Benchmark for SrPdSn3 (I4mm)

Volume: calculated: OFR2 25.77 Å³/atom; r2SCAN+rVV10+SOC 25.94 Å³/atom; HSE12 26.08 Å³/atom; LDA 24.9 Å³/atom; PBE 27.04 Å³/atom; AM05 25.75 Å³/atom; r2SCAN 26.34 Å³/atom; PBEsol 25.72 Å³/atom; r2SCAN+rVV10 25.93 Å³/atom; PET-OMat-S (machine-learned potential) 27.08 Å³/atom; HSE06 26.23 Å³/atom | measured: 25.77 Å³/atom (diffraction)
Lattice constant c: calculated: r2SCAN 11.28 Å | measured: 11.252 Å (X-ray powder diffraction); 11.23 Å (diffraction)
Lattice constant a: calculated: r2SCAN 4.821 Å | measured: 4.79 Å (diffraction)